First-principles data

| compound | symmetry | experiment | functional | remark | result |
|---|---|---|---|---|---|
| MnCrF7 | Imma | - | r2SCAN+U | the magnetic order is undecided | largest atomic moment 2.40 μB; magnetisation 0.30 T; lead of parallel spins over the best other order -3.4 meV per magnetic atom |
| ScUTe3 | Cmcm | - | DFT-PBE | - | largest atomic moment 2.57 μB; magnetisation 0.00 T; lead of parallel spins over the best other order -13 meV per magnetic atom |
| MnNiAs | Pnma | - | DFT-r2SCAN | - | largest atomic moment 3.92 μB; magnetisation 1.12 T; size of the spin polarisation at Fermi level 78 %; lead of parallel spins over the best other order 17 meV per magnetic atom |
| CoVO3 | Pnma | - | DFT-r2SCAN | - | largest atomic moment 2.39 μB; magnetisation 0.00 T; lead of parallel spins over the best other order -42 meV per magnetic atom |
| CsCoI3 | Pm-3m | - | r2SCAN+U | the magnetic order is undecided | largest atomic moment 2.61 μB; magnetisation 0.00 T |
| vanadium(II) fluoride (VF2) | Pa-3 | - | r2SCAN+U+rVV10 | the magnetic order is undecided | largest atomic moment 2.29 μB; magnetisation 0.00 T; lead of parallel spins over the best other order 0.0 meV per magnetic atom |
| CoCrO3 | R3c | - | r2SCAN+rVV10 | - | largest atomic moment 2.34 μB; magnetisation 0.78 T |
| CrSeBr | I41md | - | DFT-PBE | - | largest atomic moment 2.88 μB; magnetisation 0.49 T; lead of parallel spins over the best other order 36.9 meV per magnetic atom |
| Gd2C6P | P-3m1 | - | DFT-r2SCAN | - | largest atomic moment 7.01 μB; magnetisation 0.00 T; size of the spin polarisation at Fermi level 0.0 %; lead of parallel spins over the best other order -24 meV per magnetic atom |
| NiPtF6 | R-3 | saturation moment per atom = 0.136 μB (LiSbF6 type, 4.2 K, magnetization vs 1/H) | DFT-r2SCAN | - | largest atomic moment 1.70 μB; magnetisation 0.25 T; lead of parallel spins over the best other order 2 meV per magnetic atom |
| MnFe2IrO8 | P2 | - | DFT-r2SCAN | - | largest atomic moment 3.70 μB; magnetisation 0.01 T; size of the spin polarisation at Fermi level 45 %; lead of parallel spins over the best other order -67 meV per magnetic atom |
| K2MnTiS4 | C2 | - | DFT-PBE | - | largest atomic moment 3.79 μB; magnetisation 0.00 T; lead of parallel spins over the best other order -2 meV per magnetic atom |
| CsFe2O4 | I-4 | - | r2SCAN+U | - | largest atomic moment 3.69 μB; magnetisation 0.09 T; lead of parallel spins over the best other order -131 meV per magnetic atom |
| MnPdO3 | Fddd | - | r2SCAN+U | - | largest atomic moment 3.30 μB; magnetisation 0.00 T; lead of parallel spins over the best other order -49 meV per magnetic atom |
| Fe3Be2Ge | P-3m1 | - | DFT-r2SCAN | - | largest atomic moment 2.51 μB; magnetisation 1.26 T; size of the spin polarisation at Fermi level 56 %; lead of parallel spins over the best other order 16 meV per magnetic atom |
| CeNiC2 | Amm2 | - | DFT-PBE | - | largest atomic moment 0.42 μB; magnetisation 0.00 T; size of the spin polarisation at Fermi level 0.0 %; lead of parallel spins over the best other order -4 meV per magnetic atom |
| iron(II) sulfide (FeS) | Pnma | FeS (hexagonal): ordered moment = 4 μB (for Fe, neutron diffraction) | DFT-r2SCAN | - | largest atomic moment 3.13 μB; magnetisation 0.00 T; size of the spin polarisation at Fermi level 0.0 %; lead of parallel spins over the best other order -195.5 meV per magnetic atom |
| CsRbMn2H6 | Fm-3m | - | r2SCAN+rVV10 | - | largest atomic moment 3.91 μB; magnetisation 0.00 T; lead of parallel spins over the best other order -82 meV per magnetic atom |
| TlCo2ScSe4 | P-3m1 | - | DFT-r2SCAN | - | largest atomic moment 2.30 μB; magnetisation 0.00 T; lead of parallel spins over the best other order -102 meV per magnetic atom |
| Rb2KFeF5 | Pccn | - | r2SCAN+U | the magnetic order is undecided | largest atomic moment 3.34 μB; magnetisation 0.27 T; lead of parallel spins over the best other order 0.0 meV per magnetic atom |
| Cu3Cr3S4I4 | R3m | - | DFT-r2SCAN | the magnetic order is undecided | largest atomic moment 2.87 μB; magnetisation 0.33 T; lead of parallel spins over the best other order 1 meV per magnetic atom |
| KPdF3 | I4/mcm | - | DFT-r2SCAN | - | largest atomic moment 1.24 μB; magnetisation 0.00 T; lead of parallel spins over the best other order -316 meV per magnetic atom |
| Fe2MnGa | Cmcm | - | DFT-r2SCAN | - | largest atomic moment 3.36 μB; magnetisation 1.91 T; size of the spin polarisation at Fermi level 23 %; lead of parallel spins over the best other order 41 meV per magnetic atom |
| TlMnTe2 | I-4m2 | - | DFT-r2SCAN | - | largest atomic moment 4.14 μB; magnetisation 0.36 T; size of the spin polarisation at Fermi level 100 %; lead of parallel spins over the best other order 27 meV per magnetic atom |
| copper oxysulfate (Cu2O(SO4)) | Fddd | Cu2O(SO4) (monoclinic dolerophanite, C2/m): ordered moment = 0.86 μB (for Cu, 1.5 K, neutron powder diffraction); CuS0.5O2.5 (alloy, C2/m): saturation moment per atom = 0.0575 μB (along b, 1.5 K, neutron diffraction) | DFT-r2SCAN | - | largest atomic moment 0.64 μB; magnetisation 0.00 T; lead of parallel spins over the best other order -18.3 meV per magnetic atom |
| V2O3F | Imma | - | r2SCAN+U | - | largest atomic moment 1.47 μB; magnetisation 0.56 T; lead of parallel spins over the best other order 11.6 meV per magnetic atom |
| ThMnAl | Amm2 | - | DFT-r2SCAN | - | largest atomic moment 3.79 μB; magnetisation 0.01 T; size of the spin polarisation at Fermi level 8 %; lead of parallel spins over the best other order -72 meV per magnetic atom |
| sodium manganese dioxide (NaMnO2) | I41/amd | NaMnO2 (C2/m): ordered moment = 2.92 μB (for Mn, neutron powder diffraction) | r2SCAN+U | - | largest atomic moment 3.35 μB; magnetisation 0.00 T; lead of parallel spins over the best other order -45.5 meV per magnetic atom |
| MnFe2IrPt2 | P4/mmm | - | DFT-PBE | - | largest atomic moment 3.57 μB; magnetisation 0.00 T; size of the spin polarisation at Fermi level 0.0 %; lead of parallel spins over the best other order -224 meV per magnetic atom |
| TiNbI5 | P-1 | - | r2SCAN+D4 | - | largest atomic moment 0.71 μB; magnetisation 0.00 T; lead of parallel spins over the best other order -18.8 meV per magnetic atom |
| LaMnNiSi2 | I-4m2 | - | DFT-r2SCAN | - | largest atomic moment 3.49 μB; magnetisation 0.54 T; size of the spin polarisation at Fermi level 10 %; lead of parallel spins over the best other order 25 meV per magnetic atom |
| Co2Cr9S16 | R3m | - | DFT-r2SCAN | - | largest atomic moment 2.79 μB; magnetisation 0.48 T; size of the spin polarisation at Fermi level 100 %; lead of parallel spins over the best other order -34 meV per magnetic atom |